First-principles data

At the DFT (PBEsol) level, MgRuNi$_2$C (No. 123) (remark: without LO-TO splitting) shows a highest optical phonon frequency at Γ of 570 cm⁻¹.
At the PET-OMAD-S (machine-learned potential) level, PbSe2 (I4/mcm) (+1.5% uniaxial strain along [100], other dimensions held) (remark: without LO-TO splitting) shows a highest optical phonon frequency at Γ of 248 cm⁻¹.
At the SevenNet-0 (machine-learned potential) level, PdNiAuIn (No. 47) ((001) biaxial strain, ε = -2%) (remark: doubtful: it relaxed to a cell whose proportions differ from the given one's by over 8%; without LO-TO splitting) shows a highest optical phonon frequency at Γ of 200 cm⁻¹.
At the DFT (PBEsol) level, Li3SiF7 (Cm) (remark: without LO-TO splitting) shows a highest optical phonon frequency at Γ of 750 cm⁻¹.
At the DFT (r2SCAN) level, CaMg$_5$Se$_6$ (No. 12) ((100) biaxial strain, ε = -1%) (remark: without LO-TO splitting) shows a highest optical phonon frequency at Γ of 323 cm⁻¹.
At the DFT (PBEsol) level, Mg$_3$SnS$_4$ (No. 123) (remark: without LO-TO splitting) shows a highest optical phonon frequency at Γ of 306 cm⁻¹.
According to DFT (r2SCAN), In$_2$Al$_2$As$_3$P (No. 160) (remark: without LO-TO splitting) has a highest optical phonon frequency at Γ of 373 cm⁻¹.
At the r²SCAN+rVV10 level, H$_2$Ba$_2$SOI$_2$ (No. 8) (remark: without LO-TO splitting) shows a highest optical phonon frequency at Γ of 3524 cm⁻¹.
At the DFT (r2SCAN) level, SnSi5C6 (P3m1) (-0.8% biaxial strain in the (0001) plane) (remark: without LO-TO splitting) shows a highest optical phonon frequency at Γ of 952 cm⁻¹.
According to DFT (r2SCAN), Zn$_5$S$_2$SeTe$_2$ (No. 8) (+2% biaxial strain in (001), no Poisson relaxation) (remark: without LO-TO splitting) has a highest optical phonon frequency at Γ of 294 cm⁻¹.
At the SevenNet-0 (machine-learned potential) level, LuAgOS (Cmme) (on the lattice of LuAuOS) (remark: without LO-TO splitting) shows a highest optical phonon frequency at Γ of 514 cm⁻¹.
According to DFT (PBEsol), La$_3$Sb$_2$Te (No. 164) (remark: without LO-TO splitting) has a highest optical phonon frequency at Γ of 148 cm⁻¹.
At the MACE-MPA-0 (machine-learned potential) level, In5P4Sb (Imm2) (-3.6% biaxial strain in the (100) plane, other dimensions held) (remark: without LO-TO splitting) shows a highest optical phonon frequency at Γ of 356 cm⁻¹.
According to hybrid DFT (HSE06), ditantalum silicide (No. 140) (+2.4% uniaxial deformation along [100], cell otherwise fixed) (remark: without LO-TO splitting) has a highest optical phonon frequency at Γ of 433 cm⁻¹.
At the PET-OMat-S (machine-learned potential) level, gallium(III) arsenide (No. 136) (remark: without LO-TO splitting) shows a highest optical phonon frequency at Γ of 265 cm⁻¹. Measurements on GaAs (F-43m) find a highest zone-centre phonon of 267.5 cm⁻¹ (zone-centre TO phonon).
At the DFT (r2SCAN) level, TiPtCu4 (F-43m) (+4.5% shear strain between [110] and [001]) (remark: without LO-TO splitting) shows a highest optical phonon frequency at Γ of 390 cm⁻¹.
At the DFT (PBEsol) level, AlGaTe$_3$ (No. 9) ((100) biaxial strain, ε = +1%) (remark: without LO-TO splitting) shows a highest optical phonon frequency at Γ of 329 cm⁻¹.
According to DFT (PBEsol), Co$_2$PtNiAlSi (No. 24) (remark: without LO-TO splitting) has a highest optical phonon frequency at Γ of 436 cm⁻¹.
According to PET-OMat-S (machine-learned potential), TiPd$_5$P (No. 123) (remark: without LO-TO splitting) has a highest optical phonon frequency at Γ of 312 cm⁻¹.
According to DFT (r2SCAN), TiAuZnGa (No. 47) (remark: without LO-TO splitting) has a highest optical phonon frequency at Γ of 267 cm⁻¹.
According to DFT (PBEsol), Ta$_4$AlC$_2$As (No. 187) (remark: without LO-TO splitting) has a highest optical phonon frequency at Γ of 667 cm⁻¹.
According to optPBE-vdW, zinc tin antimonide (No. 122) (remark: without LO-TO splitting) has a highest optical phonon frequency at Γ of 185 cm⁻¹.
According to PET-OMAD-S (machine-learned potential), CuSbSn (No. 216) (remark: without LO-TO splitting) has a highest optical phonon frequency at Γ of 112 cm⁻¹.
At the PET-OMAD-S (machine-learned potential) level, HfTaNi$_4$Si$_4$ (No. 65) (under 20 GPa pressure) (remark: without LO-TO splitting) shows a highest optical phonon frequency at Γ of 627 cm⁻¹.